Computed values

- Hf3Ge2 (P4/mbm), +6.75% shear strain between [001] and [110]: hybrid DFT (HSE06) calculated VBM–CBM gap 0.0 eV; vs observed: unstrained Hf3Ge2 (P4/mbm): band gap 0 eV (metallic, no gap)
- Zr2MnCu (Immm), +3% equibiaxial strain in (001), other strain components zero: MACE-MPA-0 (machine-learned potential) energy difference ΔE with respect to the unstrained lattice 19.48 meV/atom, average in-plane stress (tensile positive) 5.585 GPa
- C4H20Cl6Ir2O6 (P-1), -1.6% biaxial strain in the (001) plane: r2SCAN+D3(BJ) lattice constant a 6.985 Å, b-axis lattice constant 7.265 Å, lattice constant c 8.680 Å, calculated density 3.087 g/cc, average distance from each atom to its closest neighbor 1.286 Å, shortest H–X distance (X in the first shell) 0.979 Å; vs observed: C4H20Cl6Ir2O6 (P-1): a = 7.144, b = 7.488, c = 8.636 Å (single crystal, 100 K, single-crystal X-ray diffraction, on the paper's own axes)
- Zr3InN2 (P63/mmc): TM DOS within ~0.4 eV of EF 0.484 states/eV per atom
- Pd4Te3SeCl8 (Cm): MACE-MPA-0+D3(BJ) (machine-learned potential) average volume per atom 23 Å³/atom
- NbP6O12 (R-3), -1.2% biaxial strain in the (0001) plane: rev-vdW-DF2 calculated VBM–CBM gap 0.0 eV
- Ti2VNi3 (R-3m), with the lattice vectors of Zr2VNi3: DFT (LDA) DOS within ~0.2 eV of EF 1.466 states/eV per atom
- Ru4Ni5 (I4/mmm): SevenNet-l3i5 (machine-learned potential) lowest optical phonon frequency at Γ (imaginary shown as negative) 110.2 cm^-1
- Hg2Zn5O7 (I-4m2): hybrid DFT (HSE06) average volume per atom 13 Å³/atom
- L21 ZrCo2Ga, biaxial ε∥ = +1%, (001) plane: DFT (PBEsol) average volume per atom 13 Å³/atom
- In3As2Sb (P-3m1): PET-OMat-S (machine-learned potential) (remark: without LO-TO splitting) highest phonon wavenumber at q = 0 (without LO–TO splitting) 122 cm^-1
- MgZn6Se5Te2 (R3m), +0.8% biaxial strain in the (0001) plane: PET-OMAD-S (machine-learned potential) energy difference ΔE with respect to the unstrained lattice 1.024 meV/atom, average in-plane stress (tensile positive) 0.830 GPa
- MgZn5STe3Se2 (Pm): DFT (PBEsol) average volume per atom 25 Å³/atom
- Ni2Pd4Cu3In3 (P3m1): DFT (LDA) DOS within ~0.4 eV of EF 0.562 states/eV per atom
- Fe3Se (Cmcm): HISS average volume per atom 16 Å³/atom
- Si3Bi4 (P-43m): DFT (r2SCAN) ν_VRH 0.292, polycrystalline longitudinal sound velocity 3.162 km/s, polycrystalline transverse sound velocity 1.713 km/s, Debye temperature (elastic) 180.5 K